Computed values

gas-phase reaction CH3CHCHCCH → CH2CCHCCH + H2 | CCSD(T)//PBE0-D3(BJ) (remark: not checked against measurements) | reaction enthalpy at 298 K 183.8 kJ/mol
amorphous SiO2 with 4.1 OH per 100 Å² of surface, bis(acetylacetonato)dicarbonylruthenium adsorbed on a full inhibitor layer of bis(dimethylamino)dimethylsilane (bound by SiMe2(NMe2)2 + H* → SiC4H12N* + C2H7N; 2.1 per nm²), 1.45 nm² supercell | optB88-vdW//r2SCAN+rVV10 (remark: not checked against measurements; one patch of a glass that a learned potential made; the slab has a lower form) | molecular adsorption energy (negative if bound) -1.10 eV
reaction Ru(EtCp)(dmpd)* → Ru(cyclo[C(CHCH3)CHCHCHCH])(dmpd)* + H* on Ru(10-11), dmpd: 2,4-dimethylpentadienyl | harmonic transition-state theory on RPBE//rev-vdW-DF2 (remark: the reactant is unbound in this method, so this means little) | log10 of the forward rate constant in s⁻¹ (200 °C) 10.9 | log10 of the forward rate constant in s⁻¹ (300 °C) 11.2 | log10 of the forward rate constant in s⁻¹ (400 °C) 11.5
surface-bound B2 on silicon-terminated CoSi2(111) | rev-vdW-DF2 | shortest bond from adsorbate B to surface Si 1.92 Å | shortest bond from adsorbate B to surface Co 1.99 Å | B-B bond length within the adsorbate 1.61 Å
neutral Ne atom interacting with a neutral V atom in vacuum, lowest-energy state found, zero impact parameter, as a function of c.m. collision energy | scalar-relativistic ωB97M-V (remark: not checked against measurements) | distance of closest approach (at 1 eV) 1.847 Å | distance of closest approach (at 3 eV) 1.599 Å | distance of closest approach (at 10 eV) 1.343 Å | distance of closest approach (at 30 eV) 1.102 Å | distance of closest approach (at 100 eV) 0.810 Å | distance of closest approach (at 300 eV) 0.587 Å
the gas-phase dissociative electron attachment e⁻ + BFBr2 → BBr2⁻ + F | PBE0-D3(BJ)//ωB97X-D3(BJ) (remark: not checked against measurements) | thermochemical threshold energy at 0 K 5.39 eV
cubic NiAl [Pm-3m, no. 221], O–O complex, with each O sitting off-centre in its own Ni vacancy,, CsCl type structure, 108-site supercell, 2.64 Å apart, on lattice sites 2.86 Å apart, sharing no host neighbours, one O beside 1 Ni and 4 Al, one O beside 4 Al | DFT (r2SCAN) (remark: not checked against measurements; may include binding to the vacancy beside O; the interaction reaches far, so further shells and periodic images may matter) | binding energy (positive if they attract) 1.344 eV
O vacancy with 2 of its neighboring O swapped for 2 N, near the a-Al2O3/a-In3GaZn2O8 interface, d_int = 0.4 Å (in a-In3GaZn2O8, from interface #1) | hybrid DFT (HSE06) (remark: one site in one model; a lower structure may be missing; an unsure charge correction; not checked against measurements) | passivation reaction energy (negative if exothermic) exchanging atoms with N2 molecules and O2 molecules (Fermi level at mid-gap of amorphous In3GaZn2O8) 7.13 eV
Si44O66 model of amorphous SiOₓ with x = 1.5, reaction Si-O + HF → Si-F + H-O of one molecule with one Si-O bond, at a typical bond of length 1.63 Å, where the Si under attack has 3 O and 1 Si neighbors and the departing O has 2 Si, at 137° to the bond | PBE0-D3(BJ) on r2SCAN+rVV10 geometries (remark: barely checked against measurements; the glass is a bond-switching model; probably about 0.2 eV too low, to judge by coupled cluster on molecules) | transition-state energy (relative to the free gas and the empty glass) 1.06 eV | activation barrier (from the molecule's lowest state beside the bond) 1.51 eV
amorphous oxide of Ga and Zn in the atomic ratio 1:1, Ga atom (bonded to 5 O; 3.35 Å from the defect) at an O vacancy holding one H (charge +1; as H on metal; the missing O was bonded to 2 Ga and 2 Zn; nearest metals Zn at 1.8 Å, Zn at 2.0 Å, Ga at 2.5 Å, Zn at 3.0 Å and Ga at 3.0 Å) | LAK on r2SCAN geometries (remark: such values missed their lab check; a learned potential made the glass) | quadrupole coupling C_Q of ⁷¹Ga -25.9 MHz
bare MgO(100), Hf atom (bonded to 4 N, and to O of the surface) of intact adsorbed Hf(NMe2)4, coverage 0.71 per nm² | r2SCAN on r2SCAN+rVV10 geometries | Bader charge of Hf (ground state) 2.39 e | Bader charge of Hf (with the core hole, counting its charge) 2.37 e | adsorbate's gain of Bader electrons with the core hole (which overstates the charge transfer) 0.21
gas-phase dissociative electron attachment e⁻ + TiF(NMe2) → TiF + NMe2⁻ | PBE0-D3(BJ)//ωB97X-D3(BJ) (remark: not checked against measurements) | thermochemical threshold energy at 0 K 3.02 eV
gas-phase reaction LaH3 + H2O → LaH2(OH) + H2 | ωB97M-V//PBE0-D3(BJ) (remark: not checked against measurements; the reactants first form a complex; the barrier from the reactants' complex may be much higher) | activation enthalpy at 298 K (one step, from separated reactants) -95.2 kJ/mol | Gibbs energy of activation at 298 K and 1 bar (one step, from separated reactants) -57 kJ/mol | Gibbs energy of activation at 500 K and 1 bar (one step, from separated reactants) -31 kJ/mol | Gibbs energy of activation at 700 K and 1 bar (one step, from separated reactants) -5 kJ/mol
otherwise hydrogen-saturated 2×1 silicon (001) surface, band of the symmetric stretch of H bonded to B and Si (mixed with the antisymmetric stretch of H bonded to B and Si; one mode per cell) at the reacting site after the step B2H6(g) → BH3* + BH3(g) (at the two atoms of one dimer (bare Si and bare Si)), cell area 2.4 nm² | r2SCAN+rVV10 (remark: not checked against measurements; this method's intensities are noisy on Si and Ge, and weak ones by twofold or more; the product may have lower forms) | infrared intensity (per cell, field normal to the surface) 4.3 km/mol
organosilicate glass (SiCOH) with one methyl group to three Si (modelled as Si30C10O55H30), one CH4 molecule, at one cell's bottleneck, centred 1.16 Å from the nearest atom of the undisturbed glass, closest contact H to H 2.15 Å | r2SCAN on r2SCAN+rVV10 geometries (remark: not checked against measurements; the glass is a bond-switching model) | barrier to permeation (highest point of the easiest path through the glass, relative to the free gas) 0.88 eV | barrier to diffusion (highest point of the easiest path through the glass, relative to the lowest site) 0.99 eV
w-AlN(0001) parallel-plate capacitor (NbN(110) plates, shorted, V = 0), film: 8 cation layers, single domain, electrodes: cubic (B1) NbN strained to film, interfaces: abrupt | PBEsol with a finer k-mesh on r2SCAN+rVV10 geometries (remark: the same calculation in r2SCAN+rVV10 missed its lab check; includes any change in the interface's bonding) | change in the electron barrier on polarization switching (pointing away from the electrode minus toward it) 0.65 eV
amorphous Si2N2O (1.7 NH2/nm², 3.4 OH/nm², 3.4 NH/nm²), reaction O-[C3H9Si]* + MoCl5 → O-MoCl4* + [C3H9Si]Cl at a full inhibitor layer of (dimethylamino)trimethylsilane (bound by SiMe3(NMe2) + H* → SiC3H9* + C2H7N; 2.5 per nm²), supercell area 1.18 nm², p_gas = 10 Pa | transition-state theory on r2SCAN+rVV10 (remark: not checked against measurements; from a constrained structure, not a true saddle; its edge-sharing tetrahedra may be unusually reactive; one patch of a glass that a learned potential made; the slab has a lower form; with estimated vibrations) | log10 of the prefactor of the reaction from the adsorbed state in s⁻¹ (400 °C) 9.6 | log10 of the rate constant of the reaction from the adsorbed state in s⁻¹ (400 °C) -4.6
clean Mo(110), Mo(CO)6 adsorbed on a full inhibitor layer of pyrrole (bound by pyrrole → C4H4N* + ½ H2; 4.6 per nm²), less one molecule per cell,, supercell area 1.54 nm², p_gas = 10 Pa | transition-state theory on rev-vdW-DF2//r2SCAN+rVV10 (remark: not checked against measurements; with estimated vibrations) | log10 of the equilibrium fractional coverage by the intact molecule, ignoring reactions (250 °C) -12.1
aqueous cleavage of the Al-O bond of Al(OH)2(H2O)-OSi(OH)3 (a cluster model of a silicate of Al) by water (helped by NH3), 3 additional explicit water molecules, 1 M etchant, hydrolysis | PBE0-D3(BJ)/SMD//B3LYP-D4 (remark: this method missed its lab check; includes the metal's uptake of water; the metal may hold too few waters; forms with a further bridge, which can be much lower, were left out) | Gibbs energy of the reactant complex relative to the separated reactants (25 °C) -49.7 kJ/mol | Gibbs energy of the transition state relative to the separated reactants (Al-O breaks, 25 °C) 33.6 kJ/mol | Gibbs energy of the product complex relative to the separated reactants (25 °C) -36.4 kJ/mol
(0001) surface of wurtzite CoO bearing 5.7 bridging OH groups per square nanometre, representing cobalt native oxide, MoCl5 adsorbed on a full inhibitor layer of butanethiol (bound by BuSH + OH* → C4H9S* + H2O; 5.7 per nm²), less one molecule per cell,, 1.40 nm² supercell | rev-vdW-DF2//r2SCAN+rVV10 (remark: not checked against measurements; it binds more strongly between the inhibitors; its electronic state is in doubt; the adsorbed precursor has a lower state, perhaps behind a barrier; the adsorbed precursor is ionized, so this holds only at about one per cell; this method nearly closes the oxide's gap) | molecular adsorption energy (negative if bound) -0.96 eV
gas-phase reaction SbH2(iBu) → SbH3 + Me2C=CH2 | PBE0-D3(BJ) | magnitude of the transition state's imaginary frequency 940 cm-1 | C-H distance in the transition state (breaking bond) 1.353 Å | Sb-C distance in the transition state (breaking bond) 2.845 Å | Sb-H distance in the transition state (forming bond) 1.940 Å
[Co(H2O)6]³⁺(aq) + C2H3N3(aq) ⇌ [Co(C2H3N3)(H2O)5]³⁺(aq) + H2O, ligand, in any protonation state: 1,2,4-triazole | ωB97M-V/C-PCM//B3LYP-D4 with no outer waters (remark: the same calculation in ωB97M-V/SMD missed its lab check) | log10 of the binding constant at 25 °C 13.4
OsAl [Pm-3m] | r2SCAN+rVV10 on rescaled r2SCAN geometries | formation energy -0.46 eV/atom [experimental value: formation enthalpy = -0.399 eV/atom (powder, direct synthesis calorimetry)]
In-Ga-Zn oxide (amorphous, 1:1:2 metal atomic ratio), Ga atom (bonded to 4 O at 1.84 to 1.88 Å), sample 6, generated by quenching, no defect introduced | r2SCAN with semicore states (remark: such values missed their lab check; a learned potential made the glass; the sign means little, as η is near 1) | quadrupole coupling C_Q of ⁷¹Ga 12.2 MHz
In-Ga-Zn oxide (amorphous, 2:1:1 metal atomic ratio), O atom (bonded to 2 Ga and 1 Zn at 1.84 to 2.01 Å), sample 6, generated by quenching, no defect introduced | LAK on r2SCAN geometries (remark: such values missed their lab check; a learned potential made the glass) | quadrupole coupling C_Q of ¹⁷O 4.38 MHz
neutral B atom interacting with a neutral Y atom in vacuum, lowest electronic state found, unrestricted calculation | scalar-relativistic r2SCAN | expectation value of S² (0.125 Å apart) 2.00 | expectation value of S² (0.15 Å apart) 2.00 | expectation value of S² (0.2 Å apart) 2.00 | expectation value of S² (0.25 Å apart) 2.00 | expectation value of S² (0.3 Å apart) 2.00 | expectation value of S² (0.35 Å apart) 2.00
the aqueous conversion of [VO(O2)(OH)(H2O)2] (trigonal prismatic, singlet, ligand bound by 2 O) to [VO(O2)(OH)(H2O)3] (pentagonal bipyramidal, singlet, ligand bound by 2 O), balanced by liquid water; ligand, in any protonation state: peroxide | ωB97M-V/SMD//B3LYP-D4 with 12 explicit outer waters and a learned potential's vibrations (remark: not checked against measurements; unsure by about 10 kJ/mol) | standard Gibbs energy change at 25 °C 22.0 kJ/mol
bare Cu(111), surface Cu atom (bonded to 9 Cu, and to C of the adsorbate; 0.1 Å above the adsorbate-free surface's top heavy atom; one of 2 alike) beside intact adsorbed C2F4, coverage 1.14 per nm² | PBEsol ΔSCF on r2SCAN+rVV10 geometries (remark: its lab check passed, but had no case like this) | core-level Cu 2p3/2 binding energy (from the Fermi level, calibrated to one measured line) 932.89 eV | core-level Cu 2p3/2 binding-energy shift (relative to the substrate's own line) 0.08 eV
polar orthorhombic HfO2 [Pca2_1, no. 29], oxygen divacancy (VO–VO), charge +1, spin 1/2, on the O site with 3 Hf at a mean 2.10 Å and the O site with 4 Hf at a mean 2.18 Å, about C1 symmetry, nucleus: Hf with 6 O at 2.03 to 2.20 Å, 5.12 Å from the atom with the most spin | PBEsol on HSE06 geometries (remark: the electron may be partly the host's own) | net spin on the atom (in its Voronoi cell) 0.025 electrons
4H-SiC, defect pair of a native C interstitial and O in an interstitial position (C_{i}–O_{i}), 4H stacking, Q = -1 e, electron spin 1/2, symmetry ≈ Cs | hybrid DFT (HSE06) | net spin on all the C atoms 0.81 electrons | net spin on all the O atoms 0.00 electrons | net spin on all the Si atoms 0.18 electrons
cubic C [Fd-3m, no. 227], [100] tensile test at a constant confining pressure of 4 GPa, other stresses relaxed, stress and strain measured from the hydrostatically compressed state | DFT (r2SCAN) | volume change (at 30% tensile strain) 33.1 %
one platinum atom incorporated on the molybdenum sublattice of tetragonal MoSi2 at 5.0 Å below the silicon-terminated (112) face | rev-vdW-DF2 | height of Pt above the clean surface's top atoms -5.01 Å | displacement of Pt from the lattice site 0.03 Å | distance from Pt to the nearest Si 2.63 Å | distance from Pt to the nearest Mo 3.14 Å | Bader charge of Pt -1.11 e | largest displacement of a host atom 0.27 Å